First-principles data

| formula | space group | system | theory | result | experimental value |
|---|---|---|---|---|---|
| Rh2O3(II)-type indium oxide | - | - | r²SCAN | a-axis lattice constant 7.975 Å; lattice parameter b 5.516 Å; c lattice constant 5.611 Å; crystal density 7.471 g/cm³; average distance from each atom to its closest neighbor 2.142 Å; mean nearest-neighbour (NN) distance of indium for a coordination number of 6 2.197 Å | a = 7.929, b = 5.482, c = 5.59 Å (powder, on the paper's own axes); In2O3 (phase not stated): density = 7.179 g/cm³ (cubic) |
| ZrTa2WC4 | Cmmm | Nb substituting for W, 1 in 4 | GGA-PBE | a-axis lattice constant 6.373 Å; lattice parameter b 9.015 Å; c lattice constant 3.188 Å; doped-site bond distance d_avg, averaged over the 6 nearest neighbours 2.228 Å; ΔV/V (per-atom volumes) 0.484 % | - |
| Au1 Ge1 Y1 | Cmc2_1 | Zr_Y, 1 in 8 | r²SCAN | a-axis lattice constant 4.420 Å; lattice parameter b 7.644 Å; c lattice constant 7.323 Å; doped-site bond distance d_avg, averaged over the 14 nearest neighbours 3.193 Å; ΔV/V (per-atom volumes) -1.469 % | - |
| zinc-blende SnGe | - | In_Sn, 25% In | DFT-LDA | a-axis lattice constant 6.049 Å; doped-site bond distance d_avg, averaged over the 4 nearest neighbours 2.598 Å; ΔV/V (per-atom volumes) -0.396 % | - |
| BiSbTe3 | - | Mn substituting for Bi in a sheet, 1 in 4 | GGA-PBEsol | a-axis lattice constant 4.235 Å; lattice parameter b 7.325 Å; vertical distance between the top and bottom atoms 7.488 Å; doped-site bond distance d_avg, averaged over the 6 nearest neighbours 2.784 Å; relative change in area per atom -2.252 % | - |
| SnSi7 | P-4m2 | B substituting for Si (site 2 of 4), 1 in 28 | r²SCAN | a-axis lattice constant 3.883 Å; c lattice constant 11.19 Å; doped-site bond distance d_avg, averaged over the 4 nearest neighbours 2.096 Å; ΔV/V (per-atom volumes) -2.771 % | - |
| Mo1 Nb1 W2 | Cmm2 | - | GGA-PBEsol | a-axis lattice constant 3.171 Å; lattice parameter b 4.494 Å; c lattice constant 8.980 Å; crystal density 14.45 g/cm³; average distance from each atom to its closest neighbor 2.717 Å; shortest nearest-neighbor distance 2.702 Å | - |
| Pb1 Se1 Sn1 Te1 | R3m | In_Sn, 1 in 7 | GGA-PBE | a-axis lattice constant 4.461 Å; c lattice constant 21.95 Å; doped-site bond distance d_avg, averaged over the 6 nearest neighbours 3.166 Å | - |
| Ta4C3 | R3m | P substituting for C (site 1 of 3), 1 in 12 | GGA-PBE | a-axis lattice constant 3.170 Å; c lattice constant 30.88 Å; doped-site bond distance d_avg, averaged over the 6 nearest neighbours 2.372 Å; ΔV/V (per-atom volumes) 2.889 % | - |
| C2 Ge1 Ti3 | P6_3/mmc | Sb_Ge, 1 in 8 | r²SCAN | a-axis lattice constant 3.097 Å; c lattice constant 17.91 Å; doped-site bond distance d_avg, averaged over the 12 nearest neighbours 2.956 Å; ΔV/V (per-atom volumes) 1.014 % | - |
| KLi3PbO4 | P-1 | - | r²SCAN | a-axis lattice constant 5.917 Å; lattice parameter b 5.934 Å; c lattice constant 6.945 Å; crystal density 4.970 g/cm³; average distance from each atom to its closest neighbor 2.043 Å; average K nearest-neighbor distance 2.616 Å | a = 6.972, b = 5.925, c = 5.931 Å (X-ray diffraction, on the paper's own axes) |
| Mo1 N2 Nb1 | P-6m2 | W_Mo, 1 in 9 | r²SCAN | a-axis lattice constant 2.938 Å; c lattice constant 5.538 Å; doped-site bond distance d_avg, averaged over the 6 nearest neighbours 2.142 Å; ΔV/V (per-atom volumes) 0.056 % | - |
| MnFe3B2 | Fmm2 | - | DFT-LDA | a-axis lattice constant 4.027 Å; lattice parameter b 7.039 Å; c lattice constant 6.964 Å; crystal density 8.213 g/cm³; average distance from each atom to its closest neighbor 2.080 Å; shortest nearest-neighbor distance 2.014 Å | - |
| Nb1 W2 | P-3m1 | - | GGA-PBEsol | a-axis lattice constant 4.507 Å; c lattice constant 2.756 Å; crystal density 15.78 g/cm³; average distance from each atom to its closest neighbor 2.755 Å; shortest nearest-neighbor distance 2.754 Å | - |
| Cd1 O6 Zn5 | P3m1 | In_Zn (site 2 of 5), 20% In | GGA-PBE | a-axis lattice constant 3.392 Å; c lattice constant 16.78 Å; doped-site bond distance d_avg, averaged over the 4 nearest neighbours 2.177 Å; ΔV/V (per-atom volumes) 6.323 % | - |
| Mn2 Te3 Zn1 | P-3m1 | - | GGA-PBEsol | a-axis lattice constant 3.915 Å; c lattice constant 9.963 Å | - |